DFT results

We ran PBE on Mg3Pd2 (P-3m1, #164) (remark: doubtful: it includes the strain energy of another functional's geometry) and found that its formation enthalpy is -0.54 eV/atom.

We ran AM05 on a sheet of PbS (remark: without LO-TO splitting) and found that its ω_max(Γ) is 268 cm⁻¹.

We ran PBEsol on ordered Ta0.2Nb0.8P (C2/m, #12) and found that its formation enthalpy is -0.67 eV/atom.

We ran PET-OMat-S (machine-learned potential) on CoCu (C2/m, #12) and found that its V/N is 11.4 A^3/atom.

When TiMoSi4 (F222) is calculated with PBE (remark: doubtful: it includes the strain energy of another functional's geometry), the formation enthalpy is -0.50 eV/atom.

When HfO8Si2Ti (Immm, #71) is calculated with RPBE, the V/N is 10.1 A^3/atom.

We ran GFN1-xTB (tight binding) on WMo3Se8 (Pmm2) (+2.25% uniaxial strain along [100], other dimensions held) (remark: doubtful: it relaxed to a cell whose proportions differ from the given one's by over 8%) and found that its E(ε) − E(0) is 4.082 meV per atom and its longitudinal stress in uniaxial tension (+) or compression (−) is 2.877 GPa.

We ran PBE on NbO6Sr2Ti (P4/mmm, #123) (-2% biaxial strain in the (001) plane) and found that its V/N is 12.5 A^3/atom.

We ran PBEsol on SrTiO3 (R3m) and found that its a-axis lattice constant is 5.511 Å, its c-axis lattice parameter is 6.755 Å, its theoretical density is 5.144 g cm⁻³ and its mean NN distance is 2.070 Å. When SrTiO3 (Pm-3m) is measured, the density is 5.12 g/cm³ (293 K).

We ran PBEsol on gadolinium scandium oxide (P3m1, #156) and found that its theoretical density is 6.678 g cm⁻³, its mean NN distance is 2.159 Å, its a-axis lattice constant is 3.553 Å, its c-axis lattice parameter is 5.690 Å and its avg. NN distance at the Sc site (4 neighbors) is 2.069 Å. In the lab, GdScO3 (perovskite, Pnma) shows a density of 6.638 g/cm³ (from unit-cell volume).

We ran MACE-MPA-0 (machine-learned potential) on TaW (R-3m, #166) and found that its formation enthalpy is -0.08 eV/atom.

We ran PBEsol on Ge2N2O (Cmc21, #36) and found that its a-axis lattice constant is 9.343 Å, its b lattice parameter is 5.784 Å, its c-axis lattice parameter is 5.128 Å, its theoretical density is 4.536 g cm⁻³ and its mean NN distance is 1.791 Å. Measurements on it find a = 9.312, b = 5.755, c = 5.105 Å (diffraction, on the paper's own axes).

When AlBN2 (P3m1, #156) is calculated with PBE, the K0 is 242 GPa.

When strontium zirconium oxide (Pnma, #62) (-1% uniaxial strain along [010]) is calculated with r2SCAN, the V/N is 13.9 A^3/atom. As measured, unstrained SrZrO3 (Pnma) has a volume of 13.79 Å³/atom (diffraction).

When Si2Sn (I-4m2, #119) is calculated with PET-OMAD-S (machine-learned potential), the V/N is 24.4 A^3/atom.

We ran PET-OMat-S+D3(BJ) (machine-learned potential) on dimagnesium silicate (P-3m1, #164) (-3% biaxial strain in the (10-10) plane) (remark: without LO-TO splitting) and found that its ω_max(Γ) is 1012 cm⁻¹. Measurements on unstrained Mg2SiO4 (spinel, Fd-3m) find a highest zone-centre phonon of 837 cm⁻¹ (powder, micro-Raman).

When Ge4SSe2Te (Pm) (+2.25% biaxial strain in the (001) plane, other dimensions held) is calculated with HSE06, the theoretical minimum direct band gap is 1.270 eV.

We ran PBEsol on AuCuO2 (R-3m, #166) (at 2 GPa) (remark: doubtful) and found that its V/N is 11.5 A^3/atom.

When HgO2Ti2 (P4mm, #99) is calculated with LDA (remark: doubtful: it relaxed to a cell whose proportions differ from the given one's by over 8%), the average DOS within approximately ±0.2 eV of the Fermi level is 0.858 states/eV per atom.

When Ca2O6RuTa (P4/mmm, #123) (on the lattice of Sr2RuTaO6) is calculated with PBE, the average DOS within approximately ±0.2 eV of the Fermi level is 0.258 states/eV per atom, the spin polarization ratio near the Fermi energy is -51.33 % and the maximum atom-resolved spin moment is 0.779 Bohr magnetons.

When Sn (Imma) is calculated with PBEsol+D3(BJ), the average DOS within approximately ±0.4 eV of the Fermi level is 0.480 states/eV per atom.

When ordered In0.5Sc0.5N (I-42d, #122) is calculated with LDA, the hole effective mass (harmonic mean over directions) is 1.569 m₀.

When bulk Janus 3R-MoSSe (-1% uniaxial strain along [11-20]) is calculated with r2SCAN, the hole effective mass (harmonic mean over directions) is 0.751 m₀.

When GaAl3O6 (R3) (+6.75% shear strain between [1-100] and [11-20]) is calculated with PET-OMat-S+D3(BJ) (machine-learned potential), the E(ε) − E(0) is 18.33 meV per atom and the shear stress τ is 9.643 GPa.